trigonal CrYTeO6 (P-31c)
functional: PBEsol+DMFT at 600 K, paramagnetic
largest instantaneous local moment along one axis by DMFT: 3.07 μB
paramagnet's largest lasting local moment along one axis by DMFT: 2.9 μB
gap of the paramagnet by DMFT: 3.1 eV

orthorhombic MnRb2Cl5 (Cmcm)
functional: PBEsol+DMFT at 600 K, paramagnetic
largest instantaneous local moment along one axis by DMFT: 4.13 μB
paramagnet's largest lasting local moment along one axis by DMFT: 4.0 μB
gap of the paramagnet by DMFT: 1.4 eV

FeTiO3 (Cc)
functional: PBEsol+DMFT at 600 K, paramagnetic
largest instantaneous local moment along one axis by DMFT: 3.86 μB
paramagnet's largest lasting local moment along one axis by DMFT: 3.8 μB

orthorhombic LuCrO3 (lutetium chromite) (Pnma)
functional: PBEsol+DMFT at 600 K, paramagnetic
largest instantaneous local moment along one axis by DMFT: 3.04 μB
paramagnet's largest lasting local moment along one axis by DMFT: 2.9 μB
gap of the paramagnet by DMFT: 2.7 eV

trigonal HfFeCl6 (P-31c)
functional: PBEsol+DMFT at 600 K, paramagnetic
largest instantaneous local moment along one axis by DMFT: 3.88 μB
paramagnet's largest lasting local moment along one axis by DMFT: 3.9 μB
gap of the paramagnet by DMFT: 2.0 eV

monoclinic K2MnO4 (potassium manganate) (C2/m), double counting: following, kelvin: 600
functional: PBEsol+DMFT at 600 K, paramagnetic
largest instantaneous local moment along one axis by DMFT: 1.91 μB

monoclinic Cu3Te2O6Br2 (C2/m)
functional: PBEsol+DMFT at 600 K, paramagnetic
largest instantaneous local moment along one axis by DMFT: 0.95 μB
lasting local moment by DMFT: 0.9 μB

orthorhombic MgCu2O3 (Pmmn)
functional: PBEsol+DMFT at 600 K, paramagnetic
largest instantaneous local moment along one axis by DMFT: 0.94 μB
lasting local moment by DMFT: 0.9 μB

orthorhombic lanthanum ferrite (Pnma)
functional: PBEsol+DMFT at 600 K, paramagnetic
largest instantaneous local moment along one axis by DMFT: 4.68 μB
paramagnet's largest lasting local moment along one axis by DMFT: 4.6 μB
gap of the paramagnet by DMFT: 2.9 eV

orthorhombic VMnCuO4 (Cmcm)
functional: PBEsol+DMFT at 600 K, paramagnetic
largest instantaneous local moment along one axis by DMFT: 4.82 μB
paramagnet's largest lasting local moment along one axis by DMFT: 4.8 μB
gap of the paramagnet by DMFT: 1.1 eV

monoclinic CrMnF5 (C2/c)
functional: PBEsol+DMFT at 600 K, paramagnetic
largest instantaneous local moment along one axis by DMFT: 4.92 μB
paramagnet's largest lasting local moment along one axis by DMFT: 4.9 μB
gap of the paramagnet by DMFT: 4.5 eV

Sr2MnGe2O7 (P-421m)
functional: PBEsol+DMFT at 600 K, paramagnetic
largest instantaneous local moment along one axis by DMFT: 4.85 μB
paramagnet's largest lasting local moment along one axis by DMFT: 4.8 μB
gap of the paramagnet by DMFT: 3.5 eV
observed: band gap 3.5 eV (powder, diffuse reflectance)

hexagonal CoBaTeO6 (P6322)
functional: PBEsol+DMFT at 600 K, paramagnetic
largest instantaneous local moment along one axis by DMFT: 1.54 μB
paramagnet's largest lasting local moment along one axis by DMFT: 1.0 μB

distorted infinite-layer FeCaO2
functional: PBEsol+DMFT at 600 K, paramagnetic
largest instantaneous local moment along one axis by DMFT: 3.84 μB
paramagnet's largest lasting local moment along one axis by DMFT: 3.8 μB
gap of the paramagnet by DMFT: 2.0 eV

orthorhombic perovskite lanthanum manganite
functional: PBEsol+DMFT at 600 K, paramagnetic
largest instantaneous local moment along one axis by DMFT: 4.00 μB
paramagnet's largest lasting local moment along one axis by DMFT: 3.9 μB
paramagnet's gap by DMFT: 0.0 eV
observed: band gap 1.1 eV (perovskite)

CdCl2-type CoCl2 (R-3m)
functional: PBEsol+DMFT at 600 K, paramagnetic
largest instantaneous local moment along one axis by DMFT: 2.89 μB
paramagnet's largest lasting local moment along one axis by DMFT: 2.9 μB
gap of the paramagnet by DMFT: 3.9 eV
observed: optical gap 3.35 eV (single crystal, charge-transfer absorption edge)

clinopyroxene CoCaSi2O6
functional: PBEsol+DMFT at 600 K, paramagnetic
largest instantaneous local moment along one axis by DMFT: 2.90 μB
paramagnet's largest lasting local moment along one axis by DMFT: 2.9 μB
gap of the paramagnet by DMFT: 4.5 eV

β-sodium ferrite
functional: PBEsol+DMFT at 600 K, paramagnetic
largest instantaneous local moment along one axis by DMFT: 4.69 μB
paramagnet's largest lasting local moment along one axis by DMFT: 4.7 μB
gap of the paramagnet by DMFT: 4.1 eV

jacobsite (manganese ferrite)
functional: PBEsol+DMFT at 600 K, paramagnetic
largest instantaneous local moment along one axis by DMFT: 4.80 μB
paramagnet's largest lasting local moment along one axis by DMFT: 4.8 μB
gap of the paramagnet by DMFT: 4.3 eV
observed: MnFe2O4 (Fd-3m): band gap 1.5 eV (nanostructure, 6 nm, diffuse reflectance)

cubic MnBa2TeO6 (Fm-3m)
functional: PBEsol+DMFT at 600 K, paramagnetic
largest instantaneous local moment along one axis by DMFT: 4.81 μB
paramagnet's largest lasting local moment along one axis by DMFT: 4.8 μB
gap of the paramagnet by DMFT: 2.1 eV

Tl3FeCl5 (I422)
functional: PBEsol+DMFT at 600 K, paramagnetic
largest instantaneous local moment along one axis by DMFT: 3.87 μB
paramagnet's largest lasting local moment along one axis by DMFT: 3.8 μB
gap of the paramagnet by DMFT: 2.4 eV

rhombohedral Cr4Li3O8 (R-3m)
functional: PBEsol+DMFT at 600 K, paramagnetic
largest instantaneous local moment along one axis by DMFT: 3.05 μB
paramagnet's largest lasting local moment along one axis by DMFT: 2.9 μB
gap of the paramagnet by DMFT: 0.6 eV